Computed values

compound	symmetry	system	method	remark	result	lab value
PbGe<sub>9</sub>Si<sub>2</sub>	P3m1, no. 156	-	HSE03	-	calculated VBM–CBM gap 0.0 eV	-
In3NSb2	I-4m2	-	HSEsol	-	lowest zone-centre optic mode frequency (negative when imaginary) 28.53 cm-1	-
Ti3Al3Si2C4	P-3m1	-	mBEEF	-	calculated VBM–CBM gap 0.0 eV	-
V2AgPd5	I4/mmm	-	r2SCAN meta-GGA	not the ground state	crystal density 10.29 g/cm3; avg. NN distance r<sub>NN</sub> 2.751 Å; lattice parameter along the a axis 5.595 Å; unit-cell edge length c 7.646 Å; mean distance d<sub>avg</sub> of the 12 nearest atoms from the Ag site 2.766 Å	-
In4As2NP	Cm	-	BEEF-vdW	-	cell volume per atom 25 Å³/atom	-
Cs<sub>2</sub>AcLaSe<sub>4</sub>	P2/m, no. 10	-	r2SCAN+SOC	doubtful	average electron effective mass 0.56 m₀	-
BaCaZnBi<sub>2</sub>	Cmc2<sub>1</sub>, no. 36	+0.5% biaxial strain in the (001) plane	r2SCAN meta-GGA	-	lowest zone-centre optic mode frequency (negative when imaginary) 42.40 cm-1	-
MgZn<sub>2</sub>F<sub>6</sub>	P-31m, no. 162	at 12 GPa	vdW-DF-cx	-	cell volume per atom 10 Å³/atom	-
SrPbP	P4/nmm, no. 129	at 3 GPa	r2SCAN meta-GGA	-	cell volume per atom 28 Å³/atom	-
AuPd<sub>3</sub>	I4/mmm, no. 139	on the lattice of AuCu3	r2SCAN meta-GGA	-	density of states N(E) averaged over approximately E<sub>F</sub> ± 0.2 eV 1.205 states/eV per atom; mean magnitude of the group velocity on the Fermi surface 3.156 10⁵ m/s; free-carrier plasma energy averaged over all directions 6.322 eV; ω<sub>p</sub> (basal plane) 6.567 eV; intraband plasma energy for polarisation parallel to the c axis 5.800 eV; orientation-averaged ρλ product 6.699 10⁻¹⁶ Ω m²	-
PbGe<sub>4</sub>	R3m, no. 160	-	DFT (PBEsol)	-	formation energy from the elements 0.2 eV per atom	-
alpha-boron	R-3m, no. 166	+2.4% biaxial strain in the (0001) plane	r2SCAN+D4	-	static relative permittivity 9	unstrained B (β-B, R-3m): static permittivity = 13 (at 0.5 MHz)
Nb6CN5	P-3m1	-	PET-OMat-S (machine-learned potential)	-	elastic tensor component C<sub>44</sub> 169.3 GPa; isotropic Poisson ratio (VRH) 0.314; isotropic aggregate V<sub>P</sub> 7.412 km/s; S-wave velocity of the polycrystalline material 3.861 km/s; elastic-constant Debye temperature T<sub>D</sub> 575.3 K	-
RbTl<sub>2</sub>TaO<sub>4</sub>	Cm, no. 8	-	r2SCAN meta-GGA	without LO-TO splitting	highest-frequency Γ mode without LO–TO splitting 853 cm-1	-
CdY<sub>3</sub>C	Pm-3m, no. 221	-	MACE-MPA-0 (machine-learned potential)	-	lowest zone-centre optic mode frequency (negative when imaginary) 86.83 cm-1	-
CaAl2Ge2O8	P-3	-	SCAN	-	calculated minimum vertical band gap 4.516 eV	-
NiGaAs	F-43m, no. 216	-	r2SCAN meta-GGA	-	intrinsic resistivity at 300 K 17 μΩ-cm	-
Hg2Ge2N3As	C2	-	r2SCAN meta-GGA	-	mean distance d<sub>avg</sub> of the 4 nearest atoms from the N site 2.189 Å	-
BeTe	F-43m	+6.75% shear strain between [110] and [001]	DFT (PBEsol)	-	lowest zone-centre optic mode frequency (negative when imaginary) 449.4 cm-1; average ε<sub>∞</sub> 7.584; orientationally averaged refractive index in the long-wavelength limit 2.754	unstrained BeTe (F-43m): electronic permittivity = 6.9, refractive index = 2.65 (at 589 nm)
PbMg<sub>3</sub>Se<sub>2</sub>Te<sub>2</sub>	Amm2, no. 38	-	BLYP	-	calculated minimum vertical band gap 2.301 eV	-
HfGe<sub>2</sub>SiO<sub>8</sub>	I-4m2, no. 119	-	HSE06 hybrid DFT	-	calculated VBM–CBM gap 3.6 eV	-
InGa<sub>4</sub>P<sub>2</sub>As<sub>3</sub>	R3m, no. 160	-	r2SCANh	-	calculated minimum vertical band gap 1.581 eV	-
ScTaC<sub>2</sub>	R-3m, no. 166	on the lattice of YTaC2	r2SCAN+SOC	-	density of states N(E) averaged over approximately E<sub>F</sub> ± 0.2 eV 0.134 states/eV per atom	-
Al<sub>2</sub>B	P-3m1, no. 164	-	optB86b-vdW	-	cell volume per atom 13 Å³/atom	-
TiMoGeC3	P3m1	-1.6% biaxial strain in the (0001) plane	OFR2	-	calculated VBM–CBM gap 0.0 eV	-
BaMgAsF	P4/nmm	-	TM	-	cell volume per atom 23 Å³/atom	-
TiNiCu<sub>2</sub>	P4/nmm, no. 129	-	r2SCAN meta-GGA	-	lattice parameter along the a axis 3.075 Å; unit-cell edge length c 10.51 Å; crystal density 7.810 g/cm3; avg. NN distance r<sub>NN</sub> 2.486 Å	-
Al3B2P4Sb	R3m	-	MACE-MPA-0 (machine-learned potential)	-	Voigt–Reuss–Hill shear modulus 23.21 GPa; aggregate Young's modulus Y (VRH) 63.57 GPa; elastic tensor component C<sub>11</sub> 106.0 GPa; elastic tensor component C<sub>12</sub> 53.54 GPa; elastic tensor component C<sub>13</sub> 74.74 GPa; elastic tensor component C<sub>33</sub> 130.2 GPa	-
VCoGe	P6<sub>3</sub>/mmc, no. 194	-2.4% biaxial strain in the (0001) plane	WC	-	calculated VBM–CBM gap 0.0 eV	-
thallium hexafluoroarsenate (TlAsF<sub>6</sub>)	R-3, no. 148	+1.5% biaxial strain in the (11-20) plane	DFT (PBEsol)	-	cell volume per atom 16 Å³/atom	-
In<sub>3</sub>GaAlP<sub>5</sub>	R3m, no. 160	-	DFT (PBEsol)	-	harmonic average of the effective mass of holes over crystal directions 0.198 m₀; Voigt–Reuss–Hill shear modulus 37.13 GPa; aggregate Young's modulus Y (VRH) 95.23 GPa; elastic tensor component C<sub>11</sub> 127.8 GPa; elastic tensor component C<sub>12</sub> 47.07 GPa	-
CsRbHgF6	P3m1, No. 156	-	DFT-LDA	-	cell volume per atom 16 Å³/atom	-